DFT results

Compound, Space group, Theory, Calculated electronic band gap [eV], observed
spinel CdGa2O4, "Fd-3m, #227", HSE06, 3.42, "band gap = 3.5 eV (powder, diffuse reflectance)"